We ran DFT (r2SCAN) on GaLaSeS in #6 and found that its formation energy is -1.6 eV per atom.
We ran PET-MAD-S 1.6 (machine-learned potential) on Hf2ScN3 in #71 and found that its formation energy is -2.1 eV per atom.
When CuAg2SiSSe3 in #8 is calculated with DFT-PBEsol, the formation energy is -0.2 eV per atom.
We ran RPA@r2SCAN on CrN2 (chromium dinitride) in #194 and found that its formation energy is -0.2 eV per atom.
We ran DFT-PBEsol on Ga2CuAsSeS in #20 and found that its formation energy is -0.4 eV per atom.
When CaAsN in P21/m is calculated with DFT (r2SCAN), the formation energy is -0.8 eV per atom.
When Se2Te in C2 is calculated with r2SCAN+D3(BJ) (remark: doubtful: it relaxed to a cell whose proportions differ from the given one's by over 8%), the formation energy is 0.0 eV per atom.
When Nb2YCs3O8 in #164 is calculated with DFT-PBEsol, the formation energy is -2.7 eV per atom.
When RuRhNiAl3 in P4mm is calculated with DFT-PBEsol, the formation energy is -0.8 eV per atom.
We ran HSE06+D3(BJ) on HfSn2S2Se4 in #156 and found that its formation energy is -0.9 eV per atom.
When SrCuSi in P4/nmm is calculated with DFT (LDA), the formation energy is -0.4 eV per atom.
When SnZr2S3Se3 in #156 is calculated with DFT (LDA) (remark: doubtful: it includes the strain energy of another functional's geometry), the formation energy is -1.1 eV per atom.
When Pd3Zn6Ir2Ru in #65 is calculated with optPBE-vdW, the formation energy is -0.3 eV per atom.
When Rb2Sc2F4Br3Cl in I4mm is calculated with PET-MAD-S 1.6 (machine-learned potential), the formation energy is -3.1 eV per atom.
When Rb2K3NaO2Te in Pmm2 is calculated with DFT (r2SCAN), the formation energy is -1.2 eV per atom.
When Cd5PbTe3S3 in #1 is calculated with DFT (r2SCAN), the formation energy is -0.6 eV per atom.
We ran DFT (LDA) on SnPtS2Te2 in P3m1 (remark: doubtful: it includes the strain energy of another functional's geometry) and found that its formation energy is -0.4 eV per atom.
We ran DFT (r2SCAN) on In2Lu6O in #225 and found that its formation energy is -0.9 eV per atom.
We ran DFT-PBEsol on AlGaBAs3 in #44 and found that its formation energy is -0.1 eV per atom.
We ran DFT (r2SCAN) on CuCsSe in #63 and found that its formation energy is -0.8 eV per atom.
We ran hybrid DFT (HSE06) on Cu3Pt in #65 (remark: doubtful: it includes the strain energy of another functional's geometry) and found that its formation energy is -0.2 eV per atom. Experimentally, Cu3Pt (Pm-3m) has a formation enthalpy of -43.19 kJ/mol (powder, direct synthesis calorimetry).
When Nb2TaTiN4 in #99 is calculated with DFT (r2SCAN), the formation energy is -1.3 eV per atom.
When MgMo2Rh3 in P4/mmm is calculated with hybrid DFT (HSE06), the formation energy is -0.3 eV per atom.
We ran PET-OMat-S (machine-learned potential) on SnNaP in #156 and found that its formation energy is -0.3 eV per atom.